Computed values

Calculations on defect chalcopyrite ZnGa2Se4 [I-4] with revPBE yield a ΔHf of -0.6 eV/atom. Calculations on pyrochlore Y2Ti2O7 with revTPSS yield a ΔHf of -3.4 eV/atom. In the lab, it shows a formation enthalpy of -3870 kJ/mol (powder, 298.15 K, oxide melt solution calorimetry).